VAuI$_6$ [C2/m] by HSE06 → calculated direct band gap 0.73 eV
VCsBr$_3$ [P6$_3$/mmc] by HSE06 → calculated direct band gap 4.17 eV
PuRbCs$_2$F$_6$ [Fm$\bar{3}$m] by HSE06 → calculated direct band gap 3.21 eV
CdCuTl$_2$F$_6$ [I4/mmm] by HSE06 → calculated direct band gap 4.26 eV, calculated E$_g$^SOC 4.25 eV
AuO [C2/c] by HSE06 → calculated direct band gap 0.62 eV, calculated E$_g$^SOC 0.09 eV, calculated SOC-corrected minimum direct gap 0.54 eV
Ca8Sb4H2O [I4/mmm] by HSE06 → calculated direct band gap 1.52 eV, calculated E$_g$^SOC 1.28 eV, calculated SOC-corrected minimum direct gap 1.39 eV
NpFeK$_2$O$_6$ [Fm$\bar{3}$m] by r2SCAN+U → calculated direct band gap 1.11 eV, calculated E$_g$^SOC 0.90 eV
Rh$_2$Se$_3$ [Pbcn] by HSE06 → calculated direct band gap 0.24 eV, calculated E$_g$^SOC 0.16 eV, calculated SOC-corrected minimum direct gap 0.16 eV
Al$_3$Ca$_2$O$_6$F [P$\bar{1}$] by HSE06 → calculated direct band gap 6.32 eV, calculated E$_g$^SOC 6.31 eV
LaCeMn2Sb2O2 [P4mm] by r²SCAN → calculated direct band gap 0.33 eV, calculated E$_g$^SOC 0.19 eV
Sn$_2$Hg$_3$Cs$_2$S$_8$ [P$\bar{1}$] by HSE06 → calculated direct band gap 2.72 eV, calculated E$_g$^SOC 2.63 eV, calculated SOC-corrected minimum direct gap 2.73 eV
NpPt$_3$Cs$_2$S$_6$ [Fmmm] by HSE06 → calculated direct band gap 2.04 eV
In$_2$PmNaI$_6$ [R3] by HSE06 (remark: 4f levels left out) → calculated direct band gap 3.34 eV, calculated E$_g$^SOC 3.17 eV, calculated SOC-corrected minimum direct gap 3.26 eV
Y2InSbO7 [Imma] by HSE06 → calculated direct band gap 4.03 eV, calculated E$_g$^SOC 4.03 eV, calculated SOC-corrected minimum direct gap 4.03 eV; vs measured: Y2InSbO7 (pyrochlore, Fd-3m): optical gap = 2.62 eV
Mo$_3$NaCs$_2$F$_{12}$ [R$\bar{3}$m] by HSE06 → calculated direct band gap 3.92 eV
NpBaNa$_2$F$_8$ [I$\bar{4}$m2] by HSE06 → calculated direct band gap 4.14 eV
CoSb3 [Im-3] by HSE06 → calculated direct band gap 0.79 eV, calculated E$_g$^SOC 0.62 eV, calculated SOC-corrected minimum direct gap 0.75 eV; vs measured: band gap = 0.04 eV (skutterudite, p-type, low-temperature quantum oscillations, Shubnikov-de Haas)
CsMnAmSe3 [Cmcm] by HSE06 → calculated direct band gap 1.52 eV
Eu2Nb2O7 [C2/m] by HSE06 → calculated direct band gap 1.26 eV
Si$_2$H$_2$S$_3$ [P$\bar{4}$2$_1$c] by HSE06 → calculated direct band gap 4.24 eV, calculated E$_g$^SOC 4.24 eV
C9H10O4 [P1] by r2SCAN+rVV10 → calculated direct band gap 3.62 eV
C4H11NO2 [P21/c] by r2SCAN+rVV10 → calculated direct band gap 5.73 eV
V$_4$O$_5$F$_7$ [P1] by HSE06 → calculated direct band gap 3.13 eV
C$_8$H$_7$ClN$_2$ [C2/c] by HSE06 → calculated direct band gap 4.30 eV, calculated E$_g$^SOC 4.30 eV
C$_{11}$H$_{14}$BrKN$_4$O$_2$Pt [C2/m] by r2SCAN+rVV10 → calculated direct band gap 2.98 eV, calculated E$_g$^SOC 2.85 eV
Hg$_2$GeO$_4$ [Fddd] by HSE06 → calculated direct band gap 2.55 eV, calculated E$_g$^SOC 2.47 eV, calculated SOC-corrected minimum direct gap 2.56 eV
C$_{10}$H$_8$Br$_2$N$_2$Zn [P$\bar{1}$] by HSE06 → calculated direct band gap 3.67 eV, calculated E$_g$^SOC 3.54 eV
MoCsF$_4$ [P2$_1$/c] by HSE06 → calculated direct band gap 3.70 eV
GeSe [R$\bar{3}$m] by HSE06 → calculated direct band gap 0.45 eV, calculated E$_g$^SOC 0.18 eV, calculated SOC-corrected minimum direct gap 0.43 eV; vs measured: GeSe (Pnma): smallest direct gap = 1.15 eV (single crystal, room-temperature absorption); GeSe (orthorhombic, Pnma): band gap = 1.14 eV (single crystal)
PtLaO$_3$ [Pbcm] by HSE06 → calculated direct band gap 1.05 eV
InLaCs$_2$Br$_6$ [P2$_1$/c] by HSE06 → calculated direct band gap 3.74 eV, calculated E$_g$^SOC 3.64 eV, calculated SOC-corrected minimum direct gap 3.69 eV
ZnMnCaH$_6$ [P6$_3$/mmc] by HSE06 → calculated direct band gap 1.76 eV